Computed values

Within TPSS, NiPd$_{5}$Ge$_{3}$ (Amm2) is found to have a mean atomic volume of 14.5 Å³/atom.

Within r2SCAN meta-GGA, Nb$_{3}$Co$_{2}$KO$_{10}$ (P4/mmm) is found to have a highest spin magnetic moment among all atomic sites of 2.700 μB.

cubic lead titanate was studied in MACE-MPA-0+D3(BJ) (machine-learned potential), where its mean atomic volume equals 12.3 Å³/atom. Experimentally, PbTiO3 (P4mm) has a volume of 12.62 Å³/atom (298 K, diffraction).

Within PBE+U, MnNaKO$_{3}$ (Cmcm) is found to have a net magnetization of 0.00 μB/atom.

SnHfSe$_{4}$ (Cmmm) was studied in r2SCAN meta-GGA, where its density of electronic states g(E) within roughly 0.2 eV on either side of the Fermi level equals 0.151 states/eV per atom.

hexagonal La2O3 (P-3m1) was studied in HSE06@PBE, where its calculated band gap equals 5.72 eV. In the lab, it shows a band gap of 5.8 eV (hexagonal).

GaMnSe$_{2}$I (P2/m) (cell parameters taken from MnGaSe$_{2}$Br) was studied in MS2, where its net magnetization equals 0.98 μB/atom.

Fe$_{5}$SbO$_{8}$ (C2) was studied in r2SCAN meta-GGA, where its net magnetization equals 0.01 μB/atom.

LiNaTe$_{2}$ (P6$_{3}$/mmc) ((0001) biaxial strain, ε = +1.5%) was studied in DFT (PBEsol), where its out-of-plane strain normal to (0001) equals -0.364 %.

BaAl2TiO6 (P21/m) was studied in DFT (PBEsol), where its mean atomic volume equals 13.4 Å³/atom.

Within WC, Ta3AlC2 (P63/mmc) (+1% biaxial strain in the (0001) plane) is found to have a density of electronic states g(E) within roughly 0.4 eV on either side of the Fermi level of 0.235 states/eV per atom.

Hf3Zr5Si8 (Pm) was studied in DFT (PBE), where its E$_{f}$ equals -0.90 eV/atom.